Calculated properties

| Crystal | Space group | experimental value | Theory | Remark | Result |
|---|---|---|---|---|---|
| copper chloride Cu$_{2}$Cl$_{3}$ | Imm2 | - | r2SCAN meta-GGA | - | E$_{f}$ -0.69 eV/atom |
| silver aluminum telluride AgAl$_{3}$Te$_{5}$ | Cc | - | r2SCAN meta-GGA | - | mass per unit volume 4.85 g/cm³; formation energy with respect to competing phases 8 meV per atom; cohesive energy 3.28 eV/atom |
| sodium iron sulfide NaFeS$_{2}$ | R-3m | - | r2SCAN meta-GGA | - | maximum on-site magnetic moment 3.79 μ_B; net magnetization 0.00 T; magnetic energy difference ΔE = E$_{other}$ − E$_{FM}$ (lowest-energy other order) -92.3 meV per magnetic atom |
| Mn$_{2}$CoPd$_{4}$ intermetallic | P2/m | - | r2SCAN meta-GGA | the magnetic order is undecided | magnetic moment per atom 1.25 μB per atom |
| cesium iron fluoride CsFeF$_{3}$ | Cm | - | r2SCAN meta-GGA | - | mass per unit volume 5.05 g/cm³; cohesive energy 4.24 eV/atom |
| Ba2 N1 O3 Ta1 | Immm | - | r2SCAN meta-GGA | - | magnetic moment per atom 0.00 μB per atom |
| hexagonal Cs$_{2}$NaFeF$_{6}$ | R-3m | - | r2SCAN meta-GGA | - | E$_{f}$ -2.94 eV/atom |
| thorium iridium phosphide ThIr$_{2}$P$_{2}$ | P3$_{1}$21 | - | DFT (PBE) | - | mass per unit volume 12.03 g/cm³; formation energy with respect to competing phases 145 meV per atom; cohesive energy 6.50 eV/atom; total density of states (TDOS) at E$_{F}$ 0.48 per eV per atom |
| Mn$_{2}$PdBi$_{2}$ intermetallic | P6$_{3}$mc | - | r2SCAN meta-GGA | - | magnetic moment per atom 1.66 μB per atom |
| Au1 Br1 I2 | P-1 | - | r2SCAN+rVV10 | - | mass per unit volume 6.34 g/cm³; formation energy with respect to competing phases 7 meV per atom; cohesive energy 2.10 eV/atom |
| TiMn$_{6}$Sn$_{6}$ intermetallic | P6/mmm | - | the learned potential PET-OMATPES, at its own relaxed structure and not DFT's | - | V$_{0}$ (MLIP-relaxed structure) 19.61 Å^3/atom; MLFF-predicted E$_{form}$ after MLFF relaxation 0.051 eV/atom; machine-learned force field energy above the hull of competing phases at MLFF-optimised geometries 222 meV per atom |
| ordered MnSe$_{0.5}$S$_{0.5}$ | Pmc2$_{1}$ | - | HSE06 hybrid DFT | - | theoretical E$_{gap}$ 3.53 eV |
| lithium neptunium copper phosphide LiNpCu$_{2}$P$_{2}$ | P-3m1 | - | r2SCAN meta-GGA | - | shear elastic modulus 59 GPa; Young's modulus E 147 GPa |
| potassium nickel phosphide KNiP | P6$_{3}$/mmc | - | r2SCAN+rVV10 | - | E$_{f}$ -0.35 eV/atom |
| lithium copper gold oxide Li$_{2}$CuAuO$_{4}$ | P4$_{2}$/mnm | - | r2SCAN meta-GGA | - | ε$_{∞}$ (r2SCAN) 5.74 |
| sodium zinc aluminum arsenide NaZnAlAs$_{2}$ | P3m1 | - | r2SCAN meta-GGA | - | E$_{f}$ -0.58 eV/atom |
| strontium mercury fluoride Sr$_{2}$HgF$_{6}$ | P-62m | - | r2SCAN meta-GGA | - | magnetic moment per atom 0.00 μB per atom |
| 3R-molybdenum disulphide | - | volume = 17.73 Å³/atom (diffraction) | r2SCAN+D4 | - | average volume per atom 18.1 Å^3/atom |
| KGaTe2 | I4/mcm | - | r2SCAN+rVV10 | - | E$_{f}$ -0.84 eV/atom |
| KYSn | Pnma | - | HSE06 hybrid DFT | - | theoretical direct gap E$_{g}$^dir 1.22 eV |
| ThCo$_{2}$Sn$_{2}$ intermetallic | P4/nmm | - | r2SCAN meta-GGA | - | average volume per atom 19.9 Å^3/atom |
| silver copper iron fluoride AgCuFeF$_{6}$ | C2 | - | r2SCAN meta-GGA | - | mass per unit volume 4.61 g/cm³; cohesive energy 3.86 eV/atom |
| NaAc3SnS7 | P63 | - | r2SCANh | - | magnetic moment per atom 0.00 μB per atom |
| LiEu4MgN2 | R-3m | - | r2SCAN meta-GGA | - | maximum on-site magnetic moment 6.63 μ_B; net magnetization 1.71 T; abs(P(E$_{F}$)) 78 %; magnetic energy difference ΔE = E$_{other}$ − E$_{FM}$ (lowest-energy other order) 12 meV per magnetic atom |
| potassium copper zinc telluride KCuZnTe$_{2}$ | I-4m2 | KCuZnTe2 (tetragonal, I4/mmm): density = 5.172 g/cm³ (X-ray density) | r2SCAN meta-GGA | - | mass per unit volume 5.13 g/cm³; formation energy with respect to competing phases 37 meV per atom; cohesive energy 2.78 eV/atom |
| rubidium gold iodide RbAuI$_{2}$ | C2/c | - | r2SCAN+rVV10 | - | theoretical E$_{gap}$ 1.99 eV |
| Ba1 O6 Po1 Ra1 Zr1 | R3 | - | HSE06 hybrid DFT | - | average volume per atom 16.0 Å^3/atom |
| lanthanum manganese germanide La$_{2}$MnGe$_{6}$ | Amm2 | - | r2SCAN meta-GGA | - | average volume per atom 22.2 Å^3/atom |
| strontium calcium manganese oxide SrCaMn$_{2}$O$_{6}$ | Pmc2$_{1}$ | - | r2SCAN+U | - | average volume per atom 10.7 Å^3/atom |
| zinc silicon phosphide | Pna2$_{1}$ | ZnSiP2 (I-42d): smallest direct gap = 2.96 eV (300 K, electroreflectance); ZnSiP2 (chalcopyrite, I-42d): density = 3.35 g/cm³ (pycnometric) | HSEsol | - | theoretical direct gap E$_{g}$^dir 2.12 eV; mass per unit volume 3.45 g/cm³; formation energy with respect to competing phases 6 meV per atom |
| strontium cadmium oxide Sr$_{3}$CdO$_{4}$ | R-3m | - | r2SCAN+rVV10 | - | magnetic moment per atom 0.00 μB per atom |
| vanadium technetium chloride VTcCl$_{6}$ | R-3 | - | r2SCAN+U | - | average volume per atom 22.0 Å^3/atom |